Simulation summary

In the lab, CuWO4 (P-1) shows a highest zone-centre phonon of 905.9 cm⁻¹ (single crystal, Raman scattering).
Task: estimate the DFT-r2SCAN result for monoclinic wolframite-type CuWO4 [P2/c] (remark: not the ground state; without LO-TO splitting).
Answer: highest optical phonon frequency at Γ 911 cm⁻¹

Q: What does DFT-HSE06 give for CaNiMnGe2 [I-4m2] (remark: without LO-TO splitting)?
A: The highest optical phonon frequency at Γ is 259 cm⁻¹.

Task: estimate the DFT-r2SCAN result for cubic LiCaIrH6 [F-43m] (remark: without LO-TO splitting).
Answer: highest optical phonon frequency at Γ 2115 cm⁻¹

Task: estimate the DFT-PBEsol result for SrCuP [P63/mmc] (on the lattice of BaCuP) (remark: without LO-TO splitting).
Answer: highest optical phonon frequency at Γ 228 cm⁻¹

Task: estimate the r²SCAN+D4 result for orthorhombic CaLuNO [Pmma] (remark: without LO-TO splitting).
Answer: highest optical phonon frequency at Γ 561 cm⁻¹

Task: estimate the DFT-PBEsol result for hexagonal InGaO3 [P63/mmc] (+2.25% shear strain between [0001] and [11-20]) (remark: without LO-TO splitting).
Answer: highest optical phonon frequency at Γ 650 cm⁻¹

Task: estimate the DFT-HSE06 result for VSe [P63/mmc] (-0.8% biaxial strain in the (0001) plane) (remark: not the ground state; without LO-TO splitting).
Answer: highest optical phonon frequency at Γ 263 cm⁻¹

Q: What does DFT-HSE06 give for rhombohedral BeCd2ZnTe4 [R3m] ((0001) biaxial strain, ε∥ = +3%, ε⊥ = 0) (remark: without LO-TO splitting)?
A: The highest optical phonon frequency at Γ is 459 cm⁻¹.